Calculated properties

GGA-PBEsol predicts that Mn<sub>6</sub>InZnN<sub>2</sub> (No. 123) has a density of states within about 0.2 eV of the Fermi level of 0.803 states/eV per atom, a spin polarisation near the Fermi level of -23.04 % and a largest spin moment on one atom of 1.199 μB. Experiment gives Mn6InZnN2 (alloy, Pm-3m) an ordered moment of 2.49 μB (for Mn, 10 K, neutron powder diffraction).
SevenNet-0 (machine-learned potential) predicts that Pb4SSeTe2 (C2/m) (remark: without LO-TO splitting) has a highest zone-center phonon of 156 cm⁻¹.